Calculated properties

When HfSiC₂ in P4̄m2, #115 is calculated with PBEsol, the shear modulus (Hill average) is 37.80 GPa, the Young's modulus (Hill average) is 105.8 GPa, the elastic constant C11 is 324.0 GPa, the elastic constant C12 is 63.96 GPa, the elastic constant C13 is 133.2 GPa and the elastic constant C33 is 280.3 GPa.
When CaAl2Si2-type BaMg2As2 in P-3m1 is calculated with PBEsol, the shear modulus (Hill average) is 34.76 GPa, the Young's modulus (Hill average) is 84.32 GPa, the elastic constant C11 is 92.27 GPa, the elastic constant C12 is 27.41 GPa and the elastic constant C13 is 27.41 GPa.
We ran SevenNet-0 (machine-learned potential) on ZrRuNiSi₂ in I4̄m2, #119 and found that its shear modulus (Hill average) is 42.19 GPa, its Young's modulus (Hill average) is 117.0 GPa, its elastic constant C11 is 199.9 GPa, its elastic constant C12 is 136.3 GPa, its elastic constant C13 is 157.7 GPa and its elastic constant C33 is 274.3 GPa.
When Ti₃W₃Al₂ in R32, #155 is calculated with PET-OMat-S (machine-learned potential), the shear modulus (Hill average) is 66.25 GPa, the Young's modulus (Hill average) is 175.2 GPa, the elastic constant C11 is 255.6 GPa, the elastic constant C12 is 115.6 GPa, the elastic constant C13 is 128.6 GPa and the elastic constant C33 is 223.5 GPa.
We ran PET-OMAD-S (machine-learned potential) on rock-salt LiCl in Fm-3m (at 5 GPa) and found that its shear modulus (Hill average) is 32.88 GPa, its Young's modulus (Hill average) is 82.80 GPa, its elastic constant C11 is 107.7 GPa, its elastic constant C12 is 32.10 GPa, its elastic constant C44 is 29.97 GPa and its Poisson's ratio (Hill average) is 0.259. Experiment gives LiCl (Fm-3m) at ambient pressure a C11 of 49.27 GPa (single crystal, 295 K), a C12 of 22.8 GPa (single crystal, 300 K) and a C44 of 24.95 GPa (single crystal, 300 K). Experiment gives LiCl (NaCl structure, Fm-3m) at ambient pressure a Young's modulus of 47.97 GPa (polycrystal, 298 K, Voigt-Reuss-Hill average of single-crystal constants, from single-crystal elastic constants). Experiment gives LiCl (rock salt, Fm-3m) at ambient pressure a shear modulus of 19.23 GPa (295 K, Hill average of single-crystal constants, ultrasonic pulse) and a Poisson's ratio of 0.248 (295 K, Hill average of single-crystal constants, ultrasonic pulse).
When ZnGeN₂ in R3m, #160 is calculated with PBEsol, the shear modulus (Hill average) is 79.27 GPa, the Young's modulus (Hill average) is 204.9 GPa, the elastic constant C11 is 290.3 GPa, the elastic constant C12 is 117.3 GPa, the elastic constant C13 is 85.75 GPa and the elastic constant C33 is 320.0 GPa.
When perovskite-type YRh₃B is calculated with PET-OMAD-S (machine-learned potential), the shear modulus (Hill average) is 84.54 GPa, the Young's modulus (Hill average) is 220.4 GPa, the elastic constant C11 is 337.6 GPa, the elastic constant C12 is 112.1 GPa, the elastic constant C44 is 69.63 GPa and the Poisson's ratio (Hill average) is 0.304.
When antifluorite Na₂Se is calculated with PET-OMAD-S (machine-learned potential), the shear modulus (Hill average) is 13.86 GPa, the Young's modulus (Hill average) is 34.69 GPa, the elastic constant C11 is 42.26 GPa, the elastic constant C12 is 13.82 GPa, the elastic constant C44 is 13.62 GPa and the Poisson's ratio (Hill average) is 0.252.
When Hf₂TiC₃ in P3̄m1, #164 is calculated with PET-MAD-S 1.6 (machine-learned potential), the shear modulus (Hill average) is 177.4 GPa, the Young's modulus (Hill average) is 420.0 GPa, the elastic constant C11 is 458.8 GPa, the elastic constant C12 is 107.3 GPa, the elastic constant C13 is 107.5 GPa and the elastic constant C33 is 433.5 GPa.
When Si (pressurized to 4 GPa) is calculated with PET-OMAD-S (machine-learned potential), the shear modulus (Hill average) is 51.19 GPa, the Young's modulus (Hill average) is 132.0 GPa, the elastic constant C11 is 153.5 GPa, the elastic constant C12 is 79.96 GPa, the elastic constant C44 is 63.90 GPa and the Poisson's ratio (Hill average) is 0.289. In experiments on Si (Fd-3m) at ambient pressure, the shear modulus is 66.2 GPa, the Young's modulus is 169 GPa (single crystal, bulk crystal) and the C12 is 64 GPa (single crystal, 300 K). In experiments on Si (cubic, Fd-3m) at ambient pressure, the C11 is 165.7 GPa (single crystal) and the C44 is 79.56 GPa (single crystal). In experiments on Si (diamond cubic, Fd-3m) at ambient pressure, the Poisson's ratio is 0.28 (300 K, (100) orientation).
When zinc blende BP (uniaxially strained by -0.75% along [111]) is calculated with PBEsol, the shear modulus (Hill average) is 165.4 GPa, the Young's modulus (Hill average) is 376.6 GPa, the energy relative to the unstrained cell is 1.009 meV/atom, the uniaxial stress, positive in tension is -3.148 GPa and the Poisson's ratio (Hill average) is 0.138. Measurements on unstrained BP (F-43m) find a shear modulus of 136 GPa, a Young's modulus of 324 GPa and a Poisson's ratio of 0.19.
We ran PET-MAD-S 1.6 (machine-learned potential) on Ta₃VC₂ in P3m1, #156 and found that its shear modulus (Hill average) is 114.9 GPa, its Young's modulus (Hill average) is 295.7 GPa, its elastic constant C11 is 415.1 GPa, its elastic constant C12 is 114.3 GPa, its elastic constant C13 is 144.3 GPa and its elastic constant C33 is 449.4 GPa.
When delafossite YCuO₂ in R3̄m, #166 is calculated with PET-OMAD-S (machine-learned potential), the shear modulus (Hill average) is 54.13 GPa, the Young's modulus (Hill average) is 141.7 GPa, the elastic constant C11 is 195.4 GPa, the elastic constant C12 is 56.94 GPa, the elastic constant C13 is 88.97 GPa and the elastic constant C33 is 285.4 GPa.
We ran PBEsol on antifluorite Mg2Ge in Fm-3m (at 1.5 GPa) and found that its shear modulus (Hill average) is 45.26 GPa, its Young's modulus (Hill average) is 108.0 GPa, its elastic constant C11 is 120.1 GPa, its elastic constant C12 is 28.02 GPa, its elastic constant C44 is 44.75 GPa and its Poisson's ratio (Hill average) is 0.193. When Mg2Ge (Fm-3m) at ambient pressure is measured, the shear modulus is 46.8 GPa (Voigt average from measured stiffnesses), the C11 is 117.9 GPa (sound velocities), the C12 is 23 GPa and the C44 is 46.5 GPa.
We ran PBEsol on B1 AgBr and found that its shear modulus (Hill average) is 10.53 GPa, its Young's modulus (Hill average) is 29.60 GPa, its elastic constant C11 is 77.88 GPa, its elastic constant C12 is 39.57 GPa, its elastic constant C44 is 6.89 GPa and its Poisson's ratio (Hill average) is 0.406. When AgBr (Fm-3m) is measured, the shear modulus is 8.7 GPa (isotropic-solid value), the Young's modulus is 24.7 GPa, the C11 is 56.1 GPa (300 K), the C12 is 32.8 GPa (rock salt, single crystal), the C44 is 7.2 GPa (bromyrite, single crystal, 299 K) and the Poisson's ratio is 0.399.
We ran PBEsol on InB3N4 in P-43m and found that its shear modulus (Hill average) is 150.3 GPa, its Young's modulus (Hill average) is 381.9 GPa, its elastic constant C11 is 457.3 GPa, its elastic constant C12 is 187.7 GPa and its elastic constant C44 is 161.6 GPa.
We ran PBEsol on NaCl-type KBr (pressurized to 6 GPa) and found that its shear modulus (Hill average) is 11.45 GPa, its Young's modulus (Hill average) is 31.50 GPa, its elastic constant C11 is 104.3 GPa, its elastic constant C12 is 10.92 GPa and its elastic constant C44 is 1.91 GPa. Experimentally, KBr (B1, Fm-3m) at ambient pressure has a C11 of 34.19 GPa (single crystal, 298 K, adiabatic). Experimentally, KBr (Fm-3m) at ambient pressure has a C12 of 5.6 GPa (single crystal, 298 K, adiabatic). Experimentally, KBr (NaCl type, Fm-3m) at ambient pressure has a C44 of 5 GPa (single crystal). Experimentally, KBr (cubic, Fm-3m) at ambient pressure has a Young's modulus of 26.9 GPa (single crystal). Experimentally, KBr (rock salt, Fm-3m) at ambient pressure has a shear modulus of 7.83 GPa (298 K, Hill average of single-crystal constants, ultrasonic pulse).
We ran PET-OMAD-S (machine-learned potential) on InB3P4 in P-4m2 and found that its shear modulus (Hill average) is 73.46 GPa, its Young's modulus (Hill average) is 184.5 GPa, its elastic constant C11 is 220.8 GPa, its elastic constant C12 is 52.85 GPa, its elastic constant C13 is 90.20 GPa and its elastic constant C33 is 229.7 GPa.
We ran PBEsol on cubic BAs ((001)-plane biaxial strain: +2.25%) and found that its shear modulus (Hill average) is 122.2 GPa, its Young's modulus (Hill average) is 275.0 GPa, its energy relative to the unstrained cell is 12.65 meV/atom, its mean in-plane stress, positive in tension is 6.460 GPa and its Poisson's ratio (Hill average) is 0.125. When unstrained BAs (cubic, F-43m) is measured, the Young's modulus is 388 GPa (single crystal) and the Poisson's ratio is 0.22. When unstrained BAs (zincblende, F-43m) is measured, the shear modulus is 128 GPa (single crystal, averaged).
We ran LDA on LaLuV2O8 in I-4m2 and found that its shear modulus (Hill average) is 45.64 GPa, its Young's modulus (Hill average) is 123.6 GPa, its highest zone-centre vibration of the computed cell is 904.5 cm⁻¹, its energy of mixing from LuVO4 and LaVO4 in the I41/amd structure is 29.97 meV/atom, its Poisson's ratio (Hill average) is 0.354 and its longitudinal speed of sound in a polycrystal is 5.975 km/s.
We ran PET-OMAD-S (machine-learned potential) on AuGaO2 in R-3m and found that its shear modulus (Hill average) is 61.31 GPa, its Young's modulus (Hill average) is 163.8 GPa, its elastic constant C11 is 245.0 GPa, its elastic constant C12 is 96.29 GPa, its elastic constant C13 is 108.4 GPa and its elastic constant C33 is 437.1 GPa.
We ran PET-OMAD-S (machine-learned potential) on TaMo2 in I4/mmm and found that its shear modulus (Hill average) is 83.67 GPa, its Young's modulus (Hill average) is 224.3 GPa, its elastic constant C11 is 388.1 GPa, its elastic constant C12 is 158.6 GPa, its elastic constant C13 is 162.3 GPa and its elastic constant C33 is 369.8 GPa.
We ran PET-OMAD-S (machine-learned potential) on body-centered cubic Na (pressurized to 6 GPa) and found that its shear modulus (Hill average) is 5.67 GPa, its Young's modulus (Hill average) is 15.83 GPa, its elastic constant C11 is 28.07 GPa, its elastic constant C12 is 23.61 GPa, its elastic constant C44 is 10.40 GPa and its Poisson's ratio (Hill average) is 0.395. When Na (Im-3m) at ambient pressure is measured, the shear modulus is 2.53 GPa, the C11 is 7.3 GPa (300 K) and the C12 is 6.33 GPa (single crystal, 298 K). When Na (bcc, Im-3m) at ambient pressure is measured, the Young's modulus is 6.8 GPa, the C44 is 4.34 GPa (single crystal, 299 K, adiabatic) and the Poisson's ratio is 0.315 (90 K).
We ran PBEsol on CuInTe2 in I-42d (at 6 GPa) and found that its shear modulus (Hill average) is 19.56 GPa, its Young's modulus (Hill average) is 54.20 GPa, its elastic constant C11 is 94.27 GPa, its elastic constant C12 is 71.70 GPa and its elastic constant C13 is 70.72 GPa. Measurements on CuInTe2 (chalcopyrite, I-42d) at ambient pressure find a Young's modulus of 64 GPa (ultrasound).